B2 AuZn (Pm-3m): calculated and measured properties

Thermal expansion at 300 K. In the lab it is 16.4 10⁻⁶/K (293 K) and 19.9 10⁻⁶/K (298 K). Calculations give 33.4 10⁻⁶/K with PBEsol, fully quasi-harmonic, 22.94 10⁻⁶/K with PET-OMAD-S (machine-learned potential), 23.4 10⁻⁶/K with PBEsol, quasi-harmonic to first order and 21.52 10⁻⁶/K with GGA-PBEsol.

Band gap. Experiment gives 0 eV (CsCl type, a metal, no gap). Calculations give 0.00 eV with LDA, 0.00 eV with r²SCAN+D3(BJ), 0.00 eV with rSCAN, 0.00 eV with vdW-DF, 0.00 eV with GGA-PBEsol, 0.00 eV with r²SCAN+rVV10, 0.00 eV with OFR2, 0.00 eV with GGA-PBE, 0.00 eV with optB86b-vdW, 0.00 eV with HSE06, 0.00 eV with WC, 0.00 eV with LDA (VWN), 0.00 eV with RPBE and 0.00 eV with r²SCAN.

Melting point. Measurements give 1031 K. Calculations give 833.5 K with GGA-PBEsol.

Bulk modulus. Experiment gives 138.4 GPa (single crystal, from measured elastic constants), 131.5 GPa (single crystal, from measured elastic constants) and 122 GPa (neutron scattering in a pressure cell). Calculations give 102.1 GPa with RPBE, 100.5 GPa with PET-MAD-S 1.6 (machine-learned potential), 128.5 GPa with the RPA on the bulk modulus (on r²SCAN's orbitals), 130.2 GPa with PET-OMAD-S (machine-learned potential), 136.9 GPa with PBE+D4, 102.2 GPa with CHGNet 0.3.0 (machine-learned potential), 143 GPa with GGA-PBEsol, 119.1 GPa with GGA-PBE, 141.8 GPa with WC, 159.5 GPa with LDA, 135.1 GPa with rSCAN, 84.17 GPa with BLYP, 136.2 GPa with r²SCAN and 109.1 GPa with PET-OMat-S (machine-learned potential).

Lattice constant a. Measurements give 3.15 Å (β' cP2), 3.147 Å (diffraction) and 3.157 Å (CsCl type). Calculations give 3.151 Å with r²SCAN, 3.129 Å with GGA-PBEsol and 3.187 Å with GGA-PBE.

C11. Experiment gives 141.8 GPa (single crystal, ultrasonic pulse echo) and 147.4 GPa (single crystal, experiment). Calculations give 115.6 GPa with rVV10, 144.4 GPa with PBE+D3(BJ), 114.2 GPa with PET-OMat-S (machine-learned potential), 144.3 GPa with PBE+D4, 124.3 GPa with GGA-PBE, 102.5 GPa with CHGNet 0.3.0 (machine-learned potential), 150 GPa with GGA-PBEsol, 116.3 GPa with SevenNet-l3i5 (machine-learned potential), 122 GPa with MACE-MPA-0 (machine-learned potential), 106.5 GPa with SevenNet-0 (machine-learned potential), 150.8 GPa with WC, 87.11 GPa with BLYP, 144 GPa with r²SCAN and 167.8 GPa with LDA.